{"compound": "SbVSe4", "system": "isolated sheet, +1.6% in-plane uniaxial strain perpendicular to the shortest lattice vector, other dimensions fixed", "method": "HSEsol", "largest atomic spin magnetic moment [Bohr magnetons]": 1.675}
{"compound": "KNaFeF4", "space_group": "I4mm", "system": "under 12 GPa", "method": "PBE0", "largest atomic spin magnetic moment [Bohr magnetons]": 3.375}
{"compound": "double perovskite Ba2CoMoO6", "experiment": "ordered moment = 2 μB (for Co, 4 K, neutron diffraction)", "method": "HSE", "largest atomic spin magnetic moment [Bohr magnetons]": 2.717}
{"compound": "ScBi2FeO6", "space_group": "R3", "system": "+3% biaxial strain in the (0001) plane, other dimensions held", "method": "GGA-PBE", "largest atomic spin magnetic moment [Bohr magnetons]": 3.920, "hole effective mass (harmonic mean over directions) [m0]": 3.201, "energy relative to the unstrained structure [meV per atom]": 21.03, "mean in-plane stress σ∥ (positive = tensile) [GPa]": 7.548}
{"compound": "EuRu2CP", "space_group": "Cmcm", "method": "PBE+U", "largest atomic spin magnetic moment [Bohr magnetons]": 6.620}
{"compound": "Cs2MnFeS4", "space_group": "Imm2", "system": "-3% biaxial strain in the (001) plane, other dimensions held", "method": "GGA-PBE", "remark": "not the ground state", "largest atomic spin magnetic moment [Bohr magnetons]": 2.220, "energy relative to the unstrained structure [meV per atom]": 6.863, "mean in-plane stress σ∥ (positive = tensile) [GPa]": -1.240}
{"compound": "SrVSiO5", "space_group": "C2/c", "method": "r²SCAN", "largest atomic spin magnetic moment [Bohr magnetons]": 1.020}
{"compound": "Rb2MnFeF6", "space_group": "P4/mmm", "method": "r²SCAN", "largest atomic spin magnetic moment [Bohr magnetons]": 4.590}
{"compound": "copper chromium disulfide", "space_group": "R3m", "system": "+3% (0001) biaxial strain", "experiment": "unstrained CuCrS2 (R3m): ordered moment = 2.37 μB (for Cr, by neutron diffraction)", "method": "LAK", "largest atomic spin magnetic moment [Bohr magnetons]": 3.080}
{"compound": "K4CrPtF12", "space_group": "R-3m", "method": "GGA-PBE", "largest atomic spin magnetic moment [Bohr magnetons]": 1.620}
{"compound": "CrFeBr6", "system": "isolated sheet, -0.8% in-plane biaxial strain", "method": "rSCAN", "remark": "not the ground state", "largest atomic spin magnetic moment [Bohr magnetons]": 3.906}
{"compound": "gadolinium oxide", "space_group": "P-3m1", "system": "keeping the La2O3 lattice", "method": "WC", "largest atomic spin magnetic moment [Bohr magnetons]": 6.912}
{"compound": "MnSiO3", "space_group": "R-3", "system": "on the lattice of MnGeO3", "method": "r²SCAN", "largest atomic spin magnetic moment [Bohr magnetons]": 4.538}
{"compound": "ZnMnNiO4", "space_group": "P4322", "method": "r²SCAN", "largest atomic spin magnetic moment [Bohr magnetons]": 2.950}
{"compound": "CrPCl", "system": "sheet, +1% uniaxial strain in its plane, at right angles to a shortest lattice vector", "method": "WC", "largest atomic spin magnetic moment [Bohr magnetons]": 2.352, "energy relative to the unstrained structure [meV per atom]": 0.559, "uniaxial stress as force per unit width (positive for tension) [N/m]": 0.515}
{"compound": "BaCoFeF7", "space_group": "C2", "method": "PBE+U", "largest atomic spin magnetic moment [Bohr magnetons]": 4.410}